Computed values

Q: What does SevenNet-0 (machine-learned potential) give for RbLaHfZrO6 (space group Amm2) ((2+2) SL)?
A: The mean atomic volume is 14.6 A^3/atom.

Task: estimate the DFT-PBEsol result for TaMo intermetallic (space group P4/mmm) ((3+3) SL).
Answer: mean atomic volume 16.4 A^3/atom

As measured, TaN (P-62m) has a volume of 11.34 Å³/atom (diffraction).
Q: What does DFT-r2SCAN give for ε-tantalum nitride (space group P-62m)?
A: The mean atomic volume is 11.4 A^3/atom.

Q: What does DFT-PBEsol give for ordered In0.5Ga0.5N (space group Cm)?
A: The mean atomic volume is 13.4 A^3/atom.

Task: estimate the MACE-MPA-0 (machine-learned potential) result for HgZnSeS (space group R3m) ((2+2) SL).
Answer: mean atomic volume 25.3 A^3/atom

Q: What does DFT-r2SCAN give for LaY2AlO6 (lanthanum yttrium aluminum oxide) (space group R3)?
A: The mean atomic volume is 13.5 A^3/atom.

Measurements on AlAs (F-43m) find a volume of 22.67 Å³/atom (diffraction).
Q: What does GFN1-xTB (tight binding) give for wurtzite AlAs (space group P63mc)?
A: The mean atomic volume is 21.7 A^3/atom.

Q: What does MACE-MPA-0 (machine-learned potential) give for ordered NbAs0.5P0.5 (space group Pmm2) ((1+1) SL)?
A: The mean atomic volume is 16.5 A^3/atom.

Q: What does EAM (force field) give for TaMoW6 intermetallic (space group R-3m) ((2+2) SL)?
A: The mean atomic volume is 16.1 A^3/atom.

Q: What does DFT-PBEsol give for ordered Rb0.5Li0.5Se (space group P63/mmc)?
A: The mean atomic volume is 27.8 A^3/atom.

Task: estimate the PBE+D3(BJ) result for WSeS (tungsten sulfoselenide) (space group P-3m1) ((4+4) SL).
Answer: mean atomic volume 18.6 A^3/atom

Experiment gives InGaO3 (P63/mmc) a volume of 11.42 Å³/atom (diffraction).
Q: What does DFT-PBEsol give for hexagonal InGaO3?
A: The mean atomic volume is 11.6 A^3/atom.

Q: What does DFT-PBEsol give for CoNiSi2 (cobalt nickel silicide) (space group Pmm2)?
A: The mean atomic volume is 11.1 A^3/atom.

In the lab, Sn (I41/amd) shows a volume of 27.05 Å³/atom (diffraction).
Task: estimate the MACE-MPA-0 (machine-learned potential) result for Sn (tin) (space group P63/mmc).
Answer: mean atomic volume 27.5 A^3/atom

Task: estimate the PET-OMAD-S+D3(BJ) (machine-learned potential) result for Hg2TeSe (space group P3m1) (4 + 4 superlattice).
Answer: mean atomic volume 30.5 A^3/atom

Task: estimate the DFT-PBEsol result for W2Re (space group Fmmm).
Answer: mean atomic volume 15.4 A^3/atom